First-principles data

compound, symmetry, system, theory, remark, result, lab value
elpasolite-type K2LiFeF6, -, "F-site O, 1 in every 24 substituted", r2SCAN-L, doubtful: it includes the strain energy of another functional's geometry, substitution energy E_sub 2.42 eV, -
ScRhAs, "Pnma, orthorhombic", "(001) surface plane, t_film = 15.0 Å", SG4, -, "near-Fermi-level density of states (DOS, window half-width ≈ 0.2 eV) 0.776 states/eV per atom", -
Ca3Ir2Zn3, "Cmcm, orthorhombic", -, HSE06, -, theoretical VBM–CBM gap 0.00 eV, -
Ta2NbWS8, P-6m2, -, r2SCAN, -, "near-Fermi-level density of states (DOS, window half-width ≈ 0.4 eV) 0.486 states/eV per atom", -
Sc4InBiN2, "P-6m2, hexagonal", "neutral Sc monovacancy (site 1 of 2), supercell of 32 atoms", r2SCAN, -, "near-Fermi-level density of states (DOS, window half-width ≈ 0.4 eV) 0.452 states/eV per atom", -
Sc2Ir3Rh3B4, "P2/m, monoclinic", -, r2SCAN, -, length of lattice vector a 5.359 Å; length of lattice vector b 3.046 Å; length of lattice vector c 9.342 Å, -
LaBS3, P21/m, "(100) surface, 20.1 Å film", HSE06, -, theoretical VBM–CBM gap 2.49 eV, "bulk LaBS3 (Pna21): band gap 2.9 eV (powder, diffuse reflectance)"
Hf4O, Pm-3m, "Zr substituting for Hf (14-fold site), 1 in 32", r2SCAN+D3(BJ)+SOC, doubtful: it includes the strain energy of another functional's geometry, substitution energy E_sub -0.13 eV, -